First-principles data

We ran WC on hexagonal tantalum diboride (under +0.75% of biaxial strain in the (0001) plane) and found that its density of electronic states g(E) within roughly 0.4 eV on either side of the Fermi level is 0.322 states/eV per atom.
We ran DFT-r2SCAN on δ-titanium hydride(110) (4.6 Å film) and found that its calculated band-gap energy is 0.00 eV. As measured, bulk TiH2 (Fm-3m) has a band gap of 0 eV (metallic, no gap).
We ran r2SCAN+D3(BJ) on CaAl2 (space group I4_1/amd) and found that its density of electronic states g(E) within roughly 0.4 eV on either side of the Fermi level is 0.467 states/eV per atom.
We ran PET-OMat-S+D3(BJ) (machine-learned potential) on a neutral Ga self-interstitial in GaAlP2 (space group R3m) (28-atom cell, from the pure elements) and found that its energy of formation is 3.19 eV.
We ran DFT-PBE on the (110) surface of rock-salt TiN (space group Fm-3m) (8.9 Å film) and found that its density of electronic states g(E) within roughly 0.2 eV on either side of the Fermi level is 0.397 states/eV per atom.
We ran DFT-PBEsol on Ti2SnO6 (space group C222) and found that its unit-cell parameter a is 5.742 Å, its lattice parameter b is 10.24 Å, its cell length c is 6.396 Å, its ρ is 2.740 g/cm3, its mean nearest-neighbour distance is 1.818 Å and its mean nearest-neighbour (NN) distance of tin for a coordination number of 4 is 1.937 Å.
When L11 NiCu(11-20) (space group R-3m) (8.8 Å film) is calculated with MEAM (force field), the E_surf is 1.65 J m-2.
We ran DFT (LDA) on PbGe(11-20) (space group R-3m) (5.1 Å film) and found that its E_surf is 0.46 J m-2.
When Zr4TaC5 (space group I4/mmm) is calculated with DFT-PBEsol, the softest optical mode frequency at q = 0 (negative if unstable) is 111.0 cm^-1.
We ran PBEsol+D3(BJ) on tetragonal silicon disulfide(110) (space group I-42d) (10.0 Å film) (remark: doubtful: it includes the strain energy of another functional's geometry) and found that its E_surf is 0.84 J m-2.
We ran DFT-PBE on VTaC2 (space group P4/mmm) (remark: without LO-TO splitting) and found that its maximum zone-center phonon frequency (no LO-TO splitting) is 678 cm^-1.
We ran PBEsol+U on O substituting for F in Rb2NiF6 (space group Fm-3m) (16.7% O) (remark: doubtful: the result may have an error that comes from the set-up or the analysis) and found that its calculated widest band gap in the vicinity of the Fermi level is 0.946 eV.
When Cl substituting for S (site 1 of 2) in Mo4S2Se5Te (space group P3m1) (1 in 6) is calculated with DFT-r2SCAN, the calculated ε(lowest unoccupied) − ε(highest occupied) is 0.000 eV.
We ran DFT-r2SCAN on B1 rubidium chloride(001) (10.0 Å film) and found that its EA is 0.83 eV. In experiments on RbCl (Fm-3m), the electron affinity is 0.5 eV (film, photoelectric yield with synchrotron radiation).
We ran DFT-PBE on Mn substituting for Al (site 2 of 2) in InGa3Al2N6 (space group P3m1) (1 in 6) (remark: doubtful: it includes the strain energy of another functional's geometry) and found that its substitutional energy is 2.95 eV.
When neutral antisite Sn on the Au sublattice (next to 9 Au and 3 Sn) in ζ′-Au5Sn (24-atom cell, Au-rich) is calculated with DFT-r2SCAN (remark: doubtful), the energy of formation is 0.68 eV.